First-principles data

## monoclinic cobalt diphosphide (P2_1/c, monoclinic)
r2SCAN meta-GGA results
formation energy: -0.52 eV per atom

## cubic palladium ditelluride (Fd-3m, cubic)
r2SCAN meta-GGA results
volume: 28.6 Å³ per atom
measured: PdTe2 (P-3m1): volume = 23.90 Å³/atom (113 K, diffraction)

## monoclinic W3N5 (Cm, monoclinic)
r2SCAN meta-GGA results
density: 12.51 g/cm³
energy above competing phases: 35 meV/atom
cohesive energy: 6.47 eV/atom
states at Fermi level: 0.02 per eV per atom
measured: W0.6N (alloy, δ_H^IV, P63): density = 10.63 g/cm³ (film, X-ray density from approximate composition)

## CuGeO3 (Pnma)
r²SCAN+U results
formation energy: -1.35 eV per atom

## cubic Mn8V7Si (Pm-3m, cubic)
r2SCAN meta-GGA results
largest atomic moment: 2.78 μB
magnetisation: 0.29 T
size of the spin polarisation at Fermi level: 61 %

## Mg3SbP (Pba2)
r²SCAN+rVV10 results
density: 2.99 g/cm³
energy above competing phases: 25 meV/atom
cohesive energy: 2.98 eV/atom

## triclinic In2Fe3O6 (P-1, triclinic)
r²SCAN+U results
density: 6.15 g/cm³
energy above competing phases: 87 meV/atom

## Mo5Mn6Si8 (Pnma)
r2SCAN meta-GGA results
gain of a spin spiral over the lowest collinear order: 0.0 meV per magnetic atom
angle from collinear of the spiral's nearest spins that turn: 0.00 °
twist of the spin spiral: 0 ° per nm

## triclinic PdAg3YO4 (P-1, triclinic)
r2SCAN meta-GGA results
volume: 15.0 Å³ per atom

## rhombohedral ordered Sc0.75In0.25N (R-3m, rhombohedral)
r2SCAN meta-GGA results
calculated least direct gap: 2.03 eV

## monoclinic Pd13Ni3Te2 (C2/m, monoclinic)
r2SCAN meta-GGA results
shear modulus: 34 GPa
Young's modulus: 95 GPa

## TiGa3Si2 (Pmma)
r2SCAN meta-GGA results
volume: 17.0 Å³ per atom

## tetragonal vanadium phosphide (I4_1md, tetragonal)
the RPA on formation and cohesion (on r²SCAN's orbitals) results
formation energy by the RPA: -0.85 eV per atom
measured: VP (P63/mmc): formation enthalpy = -255.2 kJ/mol (298 K)

## PbMoO3 (Fd-3m)
r²SCAN+U results
largest atomic moment: 0.97 μB
magnetisation: 0.24 T
size of the spin polarisation at Fermi level: 92 %

## Ba2LaTi3H3O6 (P-3m1)
r2SCAN meta-GGA results
net magnetic moment: 0.00 μB per atom

## V2GaSn (Fm-3m)
r2SCAN meta-GGA results
formation energy: -0.07 eV per atom